Calculated properties

formula & space group & case & observed & method & remark & result \\
\hline
Se & Pm-3m & - & - & GGA-PBE & - & density of states within about 0.2 eV of the Fermi level 0.510 states/eV per atom; mean Fermi velocity 15.69 10⁵ m/s \\
MoMnO4 (molybdenum manganese oxide) & Cmmm & at 5 gigapascals & MoMnO4 (C2/m) at ambient pressure: volume = 14.23 Å³/atom (diffraction) & GGA-PBEsol & - & volume 9.8 Å³ per atom \\
Ga3Al3As5Sb & P3m1 & - & - & GGA-PBEsol & without LO-TO splitting & highest zone-center phonon 370 cm⁻¹ \\
Na2TaNbO6 (sodium tantalum niobium oxide) & Fm-3m & ε_[110] = +1%, uniaxial & - & HSE06@PBE & - & theoretical band gap 3.77 eV \\
TaZn2 & Fd-3m & +0.5% uniaxial strain along [111] & - & GGA-PBEsol & - & density of states at the Fermi level 0.366 states/eV per atom; energy relative to the unstrained cell 0.286 meV/atom; uniaxial stress, positive in tension 1.278 GPa \\
Sb2SSeI2 & - & sheet, biaxial in-plane strain ε = +3% & - & PBE+D3 & - & ionization energy 6.08 eV \\
cubic CrN & - & - & volume = 8.92 Å³/atom (diffraction) & GGA-PBE & not the ground state; doubtful & volume 9.0 Å³ per atom \\
Pb3SnTi2O9 (lead tin titanium oxide) & Pmm2 & (010)-plane biaxial strain: +2.4% & - & PET-OMat-S (machine-learned potential) & - & energy relative to the unstrained cell 5.155 meV/atom; mean in-plane stress, positive in tension 2.238 GPa \\
Ga2AlP2N & P3m1 & (11-20)-plane biaxial strain: -1% & - & r2SCAN+D3(BJ) & - & theoretical band gap 0.00 eV \\
Pb2WTeO8 & I-4 & fixed Ba2WTeO8 cell & - & GGA-PBE & - & electron effective mass 1.35 electron masses \\
CuRuSeTe & R3m & - & - & WC & - & density of states within about 0.2 eV of the Fermi level 0.498 states/eV per atom; mean Fermi velocity 4.203 10⁵ m/s \\
KCuH3 & I4/mcm & +3% biaxial strain in the (001) plane & - & PET-OMAD-S (machine-learned potential) & - & lowest optical phonon at the zone centre (negative if imaginary) 92.54 cm⁻¹ \\
In2Si2O7 & C2/m & - & volume = 11.89 Å³/atom (300 K, diffraction) & MACE-MPA-0+D3(BJ) (machine-learned potential) & - & volume 12.2 Å³ per atom \\
Li2CdZnP2 (lithium cadmium zinc phosphide) & R3m & (0001)-plane biaxial strain: -1% & - & PET-OMAD-S (machine-learned potential) & - & energy relative to the unstrained cell 1.540 meV/atom; mean in-plane stress, positive in tension -1.500 GPa \\
GeBiSbTe4 & - & sheet, -2% in-plane uniaxial strain perpendicular to the shortest lattice vector & - & GGA-PBEsol & - & theoretical band gap 0.30 eV \\
VAsCl & Amm2 & (100)-plane biaxial strain: -4.5% & - & rVV10 & doubtful & largest spin moment on one atom 0.223 μB \\
ScAuGe (scandium gold germanide) & P6_3mc & at 5 gigapascals & ScAuGe (P63mc) at ambient pressure: volume = 18.34 Å³/atom (diffraction) & GGA-PBE & - & volume 18.2 Å³ per atom \\
MgY2NiAu & Cmmm & - & - & LAK & doubtful: it includes the strain energy of another functional's geometry & formation energy -0.49 eV per atom \\
PbSbAsO6 & P312 & (0001)-plane biaxial strain: +2% & - & PET-MAD-S 1.6 (machine-learned potential) & - & energy relative to the unstrained cell 10.23 meV/atom; mean in-plane stress, positive in tension 5.854 GPa \\
CaMn4O8 (calcium manganese oxide) & R-3m & (0001)-plane biaxial strain: -0.5% & - & SevenNet-0 (machine-learned potential) & - & energy relative to the unstrained cell 0.463 meV/atom; mean in-plane stress, positive in tension -1.116 GPa \\
SnSiO4 & P2_12_12 & - & - & HSE06@PBE & - & theoretical band gap 4.35 eV \\
NbMoAs4 & Cm & +1.2% uniaxial strain along [010] & - & r²SCAN & - & volume 17.7 Å³ per atom \\
Sr3CdF8 & Pm-3m & - & - & PBE0@PBE & - & theoretical smallest direct gap 7.783 eV \\
Ba2TiSnO6 & P4/mmm & -1% biaxial strain in the (001) plane & - & rigid-ion Morse (force field) & - & energy relative to the unstrained cell 2.213 meV/atom; mean in-plane stress, positive in tension -2.678 GPa \\
Cd8S3Se5 & R3m & - & - & DFT-LDA & - & volume 25.6 Å³ per atom \\
MgZnO2 (magnesium zinc oxide) & P3m1 & -3.6% biaxial strain in (0001), no Poisson relaxation & - & rigid-ion Morse (force field) & - & energy relative to the unstrained cell 32.83 meV/atom; mean in-plane stress, positive in tension -13.31 GPa \\
NbMg & Pm-3m & - & - & GGA-PBE & doubtful; without LO-TO splitting & highest zone-center phonon 262 cm⁻¹ \\
Cr-Pt compound Cr3Pt & P6_3/mmc & - & - & r²SCAN & - & formation energy 0.23 eV per atom \\
GeSiO4 & Pnc2 & fixed SnSiO4 cell & - & r²SCAN & - & theoretical smallest direct gap 2.128 eV \\
Ag3In3SnSb (silver indium tin antimonide) & Pm & (010)-plane biaxial strain: +1.2% & - & GGA-PBE & - & volume 25.0 Å³ per atom \\
MgCdCl4 (magnesium cadmium chloride) & - & sheet, biaxial in-plane strain ε = +1.5% & - & revPBE+D3(BJ) & - & ionization energy 7.90 eV \\
W3TaSi8 (tungsten tantalum silicide) & Immm & - & - & GGA-PBEsol & - & density of states within about 0.4 eV of the Fermi level 0.231 states/eV per atom \\